Calculated properties

DFT-PBE predicts that a 2D sheet of Sn2ZrS6 has an electron affinity of 5.64 eV.
DFT (LDA) gives a slab cut parallel to the (001) plane of nickel monosilicide (NiSi) (film thickness ~11 Å) a density of states within about 0.2 eV of the Fermi level of 0.378 states/eV per atom.
DFT-PBEsol predicts that neutral antisite Sn on the Zr sublattice (SnZr) in A15 SnZr3 [Pm-3n, #223] (32-atom simulation cell) has a density of states within about 0.4 eV of the Fermi level of 1.150 states/eV per atom.
DFT-PBE predicts that As substituting for Ge (site 2 of 2) in SnSi4C3Ge2 [Cm] (1 in 6) has a substitution energy of 0.01 eV.
SevenNet-l3i5 (machine-learned potential) gives a (1 1 0)-oriented surface of stishovite (silicon dioxide) [P4_2/mnm, #136] (film thickness 5.9 Å) a surface energy of 0.88 J/m2. Experimentally, SiO2 (amorphous, fused silica) has a mean surface energy of 0.3 J/m² (approximate, solid-vapour).
PBE+D3 predicts that trigonal HgCd2SeTe2 [P3m1, #156] has a formation energy of -0.36 eV/atom.
PET-OMAD-S (machine-learned potential) predicts that InCl [Cmcm] has a volume of 27.7 Å³/atom. In experiments on InCl (P213), the volume is 29.56 Å³/atom (diffraction).
DFT-PBE gives orthorhombic PtSi [Pnma] a density of states within about 0.2 eV of the Fermi level of 0.225 states/eV per atom.
DFT-PBE gives a monoclinic NbTiZr2N4(0 1 0) slab [C2/m, #12] (film thickness 7.9 Å) a work function of 3.06 eV.
revPBE gives a monoclinic Mo6W(1 1 0) slab [C2/m, #12] (film thickness 8.7 Å) a density of states within about 0.2 eV of the Fermi level of 0.952 states/eV per atom.
PBE0 gives monoclinic Ga3In3SbAs5 [Cm, #8] (remark: doubtful: it includes the strain energy of another functional's geometry) an energy of mixing from InGaSb2 and InGaAs2 in the R3m structure of -5.703 meV/atom.
HSE06+D3(BJ) predicts that orthorhombic CaSrH4 [Pmc2_1, #26] has a calculated smallest direct gap of 4.910 eV.
PBE0@PBE predicts that a sheet of Ga3Se2S has an ionization potential of 6.80 eV.
DFT-PBE gives the (11-20) surface of Cu2InAlSe4 [P-3m1] (7.9 Å film) an ionization potential of 5.66 eV.
HSE03 gives a 2D sheet of 1T-tin(IV) selenide [P-3m1, #164] (2 monolayers) an electron affinity of 5.24 eV. In the lab, SnSe2 (P-3m1) shows an electron affinity of 5.18 eV (n-type).
DFT-PBE predicts that a rhombohedral InSc3N4(11-20) slab [R-3m, #166] (film thickness 6.4 Å) (remark: doubtful: it includes the strain energy of another functional's geometry) has a surface energy of 2.24 J/m2.
DFT-PBE predicts that the (11-20) surface of Ta2C [R-3m] (6.2 Å film) has a work function of 3.43 eV.
DFT-PBEsol predicts that a neutral N vacancy (site 1 of 2) in beta-Ge3N4 [P63/m] (28-atom cell) (remark: doubtful) has a net spin moment of the cell of 0.388 μB and a largest spin moment on one atom of 0.042 μB.
DFT-PBE predicts that an orthorhombic VNb(0 1 0) slab [Cmmm, #65] (film thickness 18.6 Å) has a work function of 4.52 eV.
DFT-PBEsol predicts that As substituting for P (3-fold site) in MoNiP [P-62m] (16.7% As) has a density of states within about 0.4 eV of the Fermi level of 0.667 states/eV per atom.
DFT-PBEsol gives the (11-20) surface of Au2In3Sn [R3m] (9.3 Å film) a surface energy of 0.65 J/m2.
DFT (LDA) predicts that rhombohedral GaAl2InO6 [R3, #146] (remark: doubtful: it includes the strain energy of another functional's geometry) has an energy of mixing from InGa3O6 and InAl3O6 in the R3 structure of -3.009 meV/atom.
r²SCANh predicts that B substituting for Zn in Mg2CdZnO4 [Pmm2] (1 in 4) (remark: doubtful: the moment doesn't fit the electron count, so bands are partly filled on this k-mesh) has a calculated widest gap near the Fermi level of 1.920 eV, a calculated gap between filled and empty levels of 0.000 eV, a net spin moment of the cell of 0.750 μB and a largest spin moment on one atom of 0.044 μB.
WC gives substitutional Ta on the vanadium site (Ta_{V}) in C15 V2Zr (x_Ta = 25%) (remark: doubtful) a density of states within about 0.4 eV of the Fermi level of 1.714 states/eV per atom.